DFT results

r²SCAN+rVV10 predicts that tetragonal Sr2Bi (I4/mmm) has a K_0 of 28 GPa.
r²SCAN+rVV10 gives Ti4VSi3 (I4/mcm) a K_0 of 165 GPa.
r²SCAN+rVV10 predicts that tetragonal NaIn2AsSe2 (I-4m2) has a K_0 of 39 GPa.
r²SCAN gives orthorhombic iridium diselenide (IrSe2) (Pnma) a K_0 of 117 GPa.
r²SCAN predicts that orthorhombic NbW3Mo2 (Imma) has a K_0 of 279 GPa.
r²SCAN+rVV10 gives GdSbBr6 (C2) a K_0 of 12 GPa.
r²SCAN gives tetragonal Mn2Si (I4/mmm) a K_0 of 119 GPa.
r²SCAN+rVV10 predicts that hexagonal thallium(I) arsenate (Tl3AsO4) (P6_3) has a K_0 of 16 GPa.
r²SCAN predicts that chalcopyrite zinc tin antimonide has a K_0 of 48 GPa. Experiment gives it a bulk modulus of 52.6 GPa (polycrystal, from pulse-echo speeds of sound extrapolated to zero porosity).
r²SCAN predicts that orthorhombic Ca3Pd4Ge4 (Immm) has a K_0 of 95 GPa.
r²SCAN predicts that Pt2Cd (I41/amd) has a K_0 of 190 GPa.
r²SCAN+rVV10 predicts that Cs4KBi4 (C2/m) has a K_0 of 13 GPa.
r²SCAN+rVV10 predicts that tetragonal TiGeSb (P4/nmm) has a K_0 of 111 GPa.
r²SCAN predicts that hexagonal molybdenum digermanide (MoGe2) (P6_222) (NM calculation) has a K_0 of 177 GPa.
r²SCAN+rVV10 gives orthorhombic TiAsTe (Immm) a K_0 of 92 GPa.
GGA-PBEsol predicts that HfTi2As (P42/n) has a K_0 of 142 GPa.
r²SCAN+rVV10 gives rhombohedral In6WO12 (R-3) a K_0 of 178 GPa.
r²SCAN gives DyCuIn (P-62m) a K_0 of 85 GPa.
r²SCAN+U gives double perovskite barium zinc tungstate a K_0 of 142 GPa.
r²SCAN+rVV10 predicts that rhombohedral Sc5PTe4 (R-3m) has a K_0 of 74 GPa.
r²SCAN gives trigonal MgZnO2 (P3m1) a K_0 of 137 GPa.
r²SCAN gives hexagonal NaHg3 (P6_3/mmc) a K_0 of 26 GPa.
r²SCAN gives Ta3Te2 (I4/mmm) a K_0 of 52 GPa.
r²SCAN+rVV10 gives Ag2HgGeS4 (Pc) a K_0 of 59 GPa.
r²SCAN gives wurtzite-stannite copper magnesium tin sulfide a K_0 of 71 GPa.
r²SCAN predicts that orthorhombic Ti4InC2 (Cmcm) has a K_0 of 164 GPa.
r²SCAN gives orthorhombic calcium zirconate (Pnma) a K_0 of 163 GPa. Measurements on it find a bulk modulus of 154 GPa.
r²SCAN gives tetragonal Li2LaGe2 (I4/mmm) a K_0 of 50 GPa.
r²SCAN+U+rVV10 gives orthorhombic copper germanate a K_0 of 66 GPa. In the lab, CuGeO3 (Pmma) shows a bulk modulus of 40 GPa (energy-dispersive synchrotron X-ray diffraction).
GGA-PBEsol gives monoclinic Hg8Cd7PdO16 (C2/m) a K_0 of 54 GPa.
r²SCAN predicts that cubic Co24Ni5 (I-43m) has a K_0 of 211 GPa.
r²SCAN+rVV10 gives orthorhombic Tm2TeS2 (Immm) a K_0 of 56 GPa.